Simulation summary

HSE06+D3(BJ) run on TiTa2VS8 [P2/m], on the lattice of HfTa2VS8 finished: net magnetic moment μ = 0.2 Bohr magnetons per atom
HSE06 hybrid DFT run on orthorhombic Sc4N2Te3 [Pnma, orthorhombic], +1.5% strain applied along the [100] axis finished: calculated minimum vertical band gap = 1.733 eV, ΔE vs. the undeformed cell = 1.415 meV per atom, uniaxial stress σ (positive in tension) = 1.334 GPa
B3PW91 run on tetragonal Li2TlCl5 [I4mm, tetragonal] finished: calculated band gap = 3.7 eV
r2SCAN meta-GGA run on orthorhombic CV2 [Pbcn, orthorhombic] finished: largest V–ligand distance in the first coordination shell = 2.038 angstrom
PET-OMat-S (machine-learned potential) run on rhombohedral TiV2NiSi2 [R-3m, rhombohedral], (0001) in-plane biaxial strain of -3% finished: mean atomic volume = 15 Å^3/atom
PET-OMat-S (machine-learned potential) run on tetragonal Pd12AuPb3 [P4/mmm, tetragonal] finished: arithmetic mean of the Voigt and Reuss shear moduli = 37.42 GPa, Hill Young's modulus E_H = 102.5 GPa, elastic stiffness constant C11 = 163.4 GPa, elastic stiffness constant C12 = 114.6 GPa, elastic stiffness constant C13 = 115.9 GPa, elastic stiffness constant C33 = 159.6 GPa
MACE-MPA-0 (machine-learned potential) run on monoclinic C3H9Br2IO [C2/c, monoclinic] finished: bulk modulus B = 10 GPa
PET-MAD-S 1.6 (machine-learned potential) run on YAg2Al2 [I4/mmm] finished: mean atomic volume = 20 Å^3/atom
r2SCAN meta-GGA run on orthorhombic Li2SiSe3 [Cmc2_1, orthorhombic] finished: mean atomic volume = 23 Å^3/atom
HSE06 hybrid DFT run on tetragonal IrRh6Cd [P4/mmm, tetragonal] (remark: without LO-TO splitting) finished: maximum zone-center phonon frequency (no LO-TO splitting) = 238 cm⁻¹
DFT (PBEsol) run on cubic LaC2 [Fm-3m, cubic] finished: mean atomic volume = 17 Å^3/atom [experimental value: LaC2 (I4/mmm): volume 16.95 Å³/atom (diffraction)]
DFT-LDA run on tetragonal CrPd2Ag [P4/mmm, tetragonal] finished: mean atomic volume = 14 Å^3/atom